Computed values

According to PBEsol+D3, LiAgGa<sub>2</sub>S<sub>4</sub> [I-42m] (-1.2% biaxial strain in the (001) plane) (remark: doubtful) has an orientationally averaged effective hole mass (harmonic average) of 0.826 m₀.
At the PBE level, LiAgSn<sub>2</sub> [P-3m1] (at 1 GPa) shows a unit-cell parameter a of 4.408 angstrom, a unit-cell edge length c of 5.370 angstrom, a density of 6.474 g cm⁻³, a mean nearest-neighbour (NN) spacing of 2.757 angstrom, a minimum distance from Ag to its nearest neighbors of 2.685 angstrom and a d<sub>max</sub> from Ag to its first coordination shell of 2.828 angstrom.
According to PBE, Ag<sub>4</sub>In<sub>2</sub>SnSb [Pmm2] (at 3 GPa) has a d<sub>max</sub> from Sn to its first coordination shell of 3.276 angstrom and a relative volume change of -4.760 %.
At the PW91 level, Bi<sub>2</sub>MnFeO<sub>6</sub> [P4/mmm] (at 8 GPa) shows a density of states within about 0.2 eV of the Fermi energy of 0.355 states/eV per atom, a DOS spin polarization near E<sub>F</sub> of -42.47 % and a maximum site-projected spin moment of 3.204 Bohr magnetons.
At the MACE-MPA-0 (machine-learned potential) level, Y<sub>6</sub>GaAlN<sub>8</sub> [P3m1] shows a Voigt–Reuss–Hill shear modulus of 35.72 GPa, a VRH Young's modulus of 95.65 GPa, a single-crystal elastic constant C11 of 148.6 GPa, a single-crystal elastic constant C12 of 101.6 GPa, a single-crystal elastic constant C13 of 82.82 GPa and a single-crystal elastic constant C33 of 99.21 GPa.
According to EAM (force field), hexagonal close-packed Re (-0.8% uniaxial strain along [1-100]) has a strain energy E<sub>s</sub> of 1.292 meV atom⁻¹ and a uniaxial tensile stress (negative in compression) of -3.497 GPa.
At the r2SCAN+D4 level, cuprite Cu<sub>2</sub>O shows a cell volume per atom of 13 Å3/atom. When it is measured, the volume is 12.96 Å³/atom (diffraction).
According to LDA, Mg<sub>2</sub>HgPAs [P3m1] has a formation energy per atom of -0.4 eV/atom.
At the r2SCAN level, GaAl<sub>2</sub>N<sub>3</sub> [P3m1] (P3m1 order with 33% unlike pairs) shows a calculated electronic band gap of 3.8 eV. Experimentally, GaAl2N3 (alloy, P63mc) has a band gap of 4.87 eV (film, optical transmittance and reflectance).
At the r2SCAN level, an isolated sheet of SnHgSe<sub>2</sub> shows a m<sub>e</sub>* of 0.37 m₀.
At the HSE06@PBE level, InAlPAs [Pmm2] (+1% uniaxial strain along [001]) shows a calculated electronic band gap of 1.7 eV.
At the PBE+D3(BJ) level, Sb2SeTe2 [R3m] (-1.6% biaxial strain in the (0001) plane) shows a cell volume per atom of 29 Å3/atom. When unstrained Sb2SeTe2 (R-3m) is measured, the volume is 30.32 Å³/atom (302 K, diffraction).
According to LDA, Co<sub>2</sub>AlGa [Fm-3m] has a cell volume per atom of 11 Å3/atom.
At the PBEsol level, CaLi<sub>9</sub>Co<sub>2</sub> [P6/mmm] shows a density of 1.774 g cm⁻³, a mean nearest-neighbour (NN) spacing of 2.629 angstrom, a unit-cell parameter a of 9.154 angstrom, a unit-cell edge length c of 2.843 angstrom and a first-shell ⟨d⟩ at the Li site of 2.822 angstrom.
According to HSE06@PBE, Ca<sub>4</sub>BiI<sub>5</sub> [I4/mmm] has a calculated minimum direct energy gap of 2.554 eV.
According to LDA, Al<sub>2</sub>B<sub>2</sub>N<sub>3</sub>P [Pmm2] has a cell volume per atom of 12 Å3/atom.